## L10 MnGa (P4/mmm)
r2SCAN meta-GGA results
largest atomic moment: 3.44 μB
magnetisation: 0.00 T
size of the spin polarisation at Fermi level: 0.00 %
lead of parallel spins over the best other order: -72.6 meV per magnetic atom
lab value: MnGa (L1_0, P4/mmm): saturation magnetisation = 0.78 T

## AlFeU (Amm2)
r2SCAN meta-GGA results
formation energy: -0.1 eV/atom
lab value: AlFeU (P-62m): formation enthalpy = -74.1 kJ/mol (high-temperature calorimetry)

## Zn$_2$MgTe$_3$ (Cc)
r2SCAN+rVV10 results
formation energy: -0.7 eV/atom

## MgBaSi (P4/nmm)
r2SCAN meta-GGA results
volume: 28 Å³/atom
lab value: volume = 27.88 Å³/atom (diffraction)

## Ca$_2$Ge$_3$O$_8$ (R$\bar{3}$m)
a hybrid's calculation of manganese's light (HSE06 ΔSCF on r2SCAN+U's structure, scaled to measurement) results
energy of Mn²⁺'s emission: 1.993 eV

## PbO (P4/nmm)
r2SCAN+U results
formation energy: -1.3 eV/atom
lab value: formation enthalpy = -219.2 kJ/mol (red form)

## HfSi (Fm$\bar{3}$m)
r2SCAN meta-GGA results
density: 8.99 g/cm³
cohesive energy: 6.12 eV/atom
states at Fermi level: 0.224 per eV per atom
lab value: HfSi (FeB type, Pnma): density = 10.27 g/cm³

## SrBa$_5$O$_6$ (C2/m)
DFT (PBEsol) results
shear modulus: 40 GPa
Young's modulus: 102 GPa

## L11 CuPt (R$\bar{3}$m)
RPA on RPBE's orbitals, for r2SCAN's lowest face results
surface energy by the RPA: 2.00 J/m²

## Al$_4$CoSr (Pmma), (001) face, no spin
r2SCAN meta-GGA results
surface energy: 0.9 J/m2

## CoBe3 (Fm-3m)
r2SCAN meta-GGA results
density: 4.35 g/cm³
energy above competing phases: 86 meV/atom
cohesive energy: 4.17 eV/atom
states at Fermi level: 0.41 per eV per atom

## TiAs (Fm$\bar{3}$m)
r2SCAN meta-GGA results
formation energy: -1.0 eV/atom
lab value: TiAs (P63/mmc): formation enthalpy = -35.8 kcal/mol (298 K)

## InCu$_6$Ge (Pmm2)
r2SCAN+rVV10 results
shear modulus: 49 GPa
Young's modulus: 131 GPa

## Ni$_4$Pa$_3$Si$_4$ (Immm)
r2SCAN meta-GGA results
mean energy of a set of vacancies: 2.37 eV

## RuCaO$_4$ (Pbcn), (111) face
r2SCAN meta-GGA results
surface energy: 0.5 J/m2

## TiErGe (P4/nmm)
r2SCAN meta-GGA results
energy of the cheapest swap of two unlike atoms: 1.55 eV

## Zr2Ni3 (Cmcm)
r2SCAN meta-GGA results
density: 7.91 g/cm³
energy above competing phases: 92 meV/atom
cohesive energy: 5.43 eV/atom
states at Fermi level: 0.55 per eV per atom
lab value: Zr2Ni3 (amorphous): density = 7.81 g/cm³

## HfMo2O8 (P-31c)
r2SCAN+U results
calculated band gap: 3.8 eV

## KHg2-type Al$_2$Sr
r2SCAN meta-GGA results
formation energy: -0.3 eV/atom

## SrLi$_2$Se$_2$ (P$\bar{3}$m1)
r2SCAN+rVV10 results
density: 3.76 g/cm³
energy above competing phases: 12 meV/atom
cohesive energy: 3.91 eV/atom

## Mg2Te3O8 (C2/c)
r2SCAN meta-GGA results
volume: 15 Å³/atom

## AlAgSiSe$_4$ (I$\bar{4}$)
DD-r2SCANH with spin-orbit coupling results
calculated band gap: 3.6 eV

## La2NH (R-3m), (0001) surface
r2SCAN meta-GGA results
adsorption energy of O by r2SCAN: -2.961 eV

## GaPdEr (Pnma), H in an interstitial position
r2SCAN meta-GGA results
remark: 4f moments left out
binding energy of one added H atom: 0.14 eV
volume that one added H atom takes up: 2.3 Å³
change of the cell's net moment with one H atom added: 0.00 μB